DFT results

| Compound | Space group | Method | Volume [Å³ per atom] | observed |
|---|---|---|---|---|
| rhombohedral K2 P3 Pb1 | R-3m | DFT-r2SCAN | 24.1 | - |
| BiSbS3 | R3m | PBE+D3(BJ) | 24.5 | - |
| As1 Ga1 | - | DFT-PBE | 24.0 | volume = 22.59 Å³/atom (diffraction) |
| monoclinic Al5 As3 Ga1 P3 | Cm | GFN1-xTB (tight binding) | 21.7 | - |
| rhombohedral Mg1 O4 Zn3 | R3m | rigid-ion Morse (force field) | 11.8 | - |
| orthorhombic C1 Na1 | Immm | PET-MAD-S 1.6 (machine-learned potential) | 17.9 | volume = 18.05 Å³/atom (diffraction) |
| orthorhombic Co1 Fe3 | Cmmm | MACE-MPA-0 (machine-learned potential) | 11.7 | - |
| orthorhombic B2 C4 Sc1 Zr3 | Amm2 | DFT-r2SCAN | 12.0 | - |
| orthorhombic C1 Ge1 Si4 | Imm2 | DFT-PBEsol | 16.7 | - |
| CuPt-ordered InGaSb2 | R3m | DFT-PBE | 33.3 | - |
| monoclinic Al5 Ga1 Sb6 | Cm | DFT-PBE | 30.2 | - |
| alpha-cristobalite SiO2 | - | DFT-PBEsol | 14.6 | volume = 14.36 Å³/atom (301 K, diffraction) |